Simulation summary

Crystal; Space group; Functional; Result; measured
Li2RhO3; C2/m, monoclinic; DFT (r2SCAN); B0 114 GPa; bulk modulus 100.4 GPa (monoclinic honeycomb, low-pressure phase, 300 K, high-pressure powder XRD)
cubic perovskite NaSbO3; -; r²SCANh; total magnetic moment per atom 0.00 μB per atom; -
Zr3CoZn; Pnn2; DFT (r2SCAN); V/N 18.6 Å3/atom; -
CrPS4; C2/m, monoclinic; r²SCAN+rVV10; enthalpy of formation -0.62 eV atom⁻¹; -